Q: What does GGA-PBEsol give for tetragonal Mn<sub>2</sub>CoInN (space group P4/mmm) (-1% biaxial strain in the (001) plane)?
A: The net magnetic moment μ is 0.67 Bohr magnetons per atom.

Q: What does GGA-PBEsol give for SrCoAlO6 (space group P-31c, trigonal) (with the lattice vectors of SrCoGaO6) (remark: doubtful: two programs disagree under PBEsol)?
A: The net magnetic moment μ is 0.05 Bohr magnetons per atom.

Task: estimate the r²SCAN result for tetragonal Ru<sub>4</sub>IrCoSi<sub>2</sub> (space group P-4m2).
Answer: net magnetic moment μ 0.60 Bohr magnetons per atom

In the lab, Lu2V2O7 (Fd-3m) shows a net moment of 0.176 μB/atom (at 5 K, by magnetisation measurements, on a polycrystal).
Task: estimate the TASK result for pyrochlore Lu2V2O7 (space group Fd-3m) (at 4 GPa).
Answer: net magnetic moment μ 0.18 Bohr magnetons per atom

Task: estimate the LDA result for cubic ZrCo<sub>4</sub>Cu (space group F-43m) (spins tetrahedral).
Answer: net magnetic moment μ 0.00 Bohr magnetons per atom

Task: estimate the HSE result for orthorhombic La<sub>4</sub>MnPdN<sub>4</sub> (space group Cmmm).
Answer: net magnetic moment μ 0.38 Bohr magnetons per atom

Q: What does r²SCAN give for tetragonal FeCo<sub>3</sub>Al<sub>2</sub> (space group P4/mmm) (+1% uniaxial strain along [001])?
A: The net magnetic moment μ is 0.88 Bohr magnetons per atom.

Q: What does HSE give for orthorhombic Ba<sub>3</sub>Fe<sub>2</sub>O<sub>5</sub> (space group Immm)?
A: The net magnetic moment μ is 0.80 Bohr magnetons per atom.

Task: estimate the LDA (VWN) result for cubic Co<sub>4</sub>CuIn (space group F-43m).
Answer: net magnetic moment μ 0.94 Bohr magnetons per atom

Q: What does r²SCAN give for monoclinic Co<sub>5</sub>Pd<sub>2</sub> (space group C2/m) (on the lattice of Co5Ni2)?
A: The net magnetic moment μ is 1.36 Bohr magnetons per atom.

Q: What does r²SCAN give for orthorhombic Mo<sub>3</sub>Co<sub>3</sub>Ag<sub>2</sub> (space group Pmm2)?
A: The net magnetic moment μ is 0.67 Bohr magnetons per atom.

Task: estimate the HSE result for tetragonal NpSb (space group P4/mmm) (remark: doubtful: it relaxed to a cell whose proportions differ from the given one's by over 8%).
Answer: net magnetic moment μ 2.15 Bohr magnetons per atom